First-principles data

beta-Y2Si2O7 (C2/m) | DFT-PBEsol | theoretical E_gap 4.8 eV
cubic Cu₂O (Pn3̄m, #224) | DFT-PBEsol | theoretical E_gap 0.6 eV [lab value: band gap 2.17 eV (cuprite, single crystal, 1.2 K, optical absorption)]
rhombohedral NaYF₄ (R3̄m, #166), (112̄0)-oriented surface, 5.7 Å film | vdW-DF | theoretical E_gap 6.0 eV
tetragonal Fe₂CoNi (P4/mmm, #123), (110)-oriented surface, 8.1 Å film | AM05 | theoretical E_gap 0.0 eV
RhCoPtAl3 (Immm) | DFT (LDA) | theoretical E_gap 0.0 eV
tetragonal Na₂Se (I4/mmm, #139) | GW (G0W0@PBE) | theoretical E_gap 3.3 eV
trigonal TiSiO₄ (P321, #150) | DFT-PBE | theoretical E_gap 3.5 eV
monoclinic Si₂GeN₄ (P2₁/m, #11), (010)-oriented surface, 7.4 Å film | DFT-PBE | theoretical E_gap 1.1 eV